Computed values

MACE-MPA-0 (machine-learned potential) gives tetragonal RhCu3 (I4/mmm) a volume of 12.6 Å3/atom. HSE06+D3(BJ) gives trigonal WMo3Se7Te (P3m1) (at 4.5 GPa) a volume of 18.3 Å3/atom. r2SCAN-L predicts that trigonal LiRuF6 (P312) (+1.2% biaxial strain in the (0001) plane) has a volume of 11.8 Å3/atom. r2SCAN gives monoclinic Ba3Pd3Zn3CdSi2 (Cm) a volume of 24.6 Å3/atom. PBEsol predicts that tetragonal TaGe (I41md) has a volume of 17.5 Å3/atom. PET-OMat-S (machine-learned potential) predicts that HfZr2Au (P4/mmm) has a volume of 21.4 Å3/atom. PET-OMAD-S (machine-learned potential) predicts that SrNiF6 (R-3m) (at 8 GPa) has a volume of 10.9 Å3/atom. Experimentally, SrNiF6 (R-3m) at ambient pressure has a volume of 12.02 Å³/atom (diffraction). PET-OMAD-S (machine-learned potential) gives tetragonal Zr2CP (P4/mmm) a volume of 15.4 Å3/atom. vdW-DF-cx predicts that orthorhombic SrAgCuSi2 (F222) has a volume of 18.5 Å3/atom. MACE-MPA-0 (machine-learned potential) predicts that monoclinic GeO2 (C2/c) has a volume of 14.5 Å3/atom. Measurements on GeO2 (P42/mnm) find a volume of 9.26 Å³/atom (diffraction). LDA predicts that rhombohedral CuGaS2 (R-3m) has a volume of 18.6 Å3/atom. When CuGaS2 (I-42d) is measured, the volume is 18.75 Å³/atom (diffraction). rev-vdW-DF2 predicts that rhombohedral InGaPAs (R3m) (-1.5% biaxial strain in the (0001) plane) has a volume of 24.2 Å3/atom. Stillinger-Weber (force field) gives monoclinic Zn3HgSe2STe (Pm) a volume of 24.7 Å3/atom. PBEsol gives tetragonal HfNi2Si2 (I4/mmm) (-2% uniaxial strain along [001]) a volume of 13.2 Å3/atom. M06-SX predicts that Zn2SnSeS3 (Cm) has a volume of 23.1 Å3/atom. rMS-RPBEl gives Hf2Zr2P (P-3m1) a volume of 21.4 Å3/atom.